DFT results

At the TPSS level, cubic PbZrO3 (space group Pm-3m) shows a volume of 14 Å³ per atom. When PbZrO3 (Pbam) is measured, the volume is 14.27 Å³/atom (100 K, diffraction).
According to DFT-LDA, β-PbF₂ has a volume of 16 Å³ per atom. When it is measured, the volume is 17.38 Å³/atom (diffraction).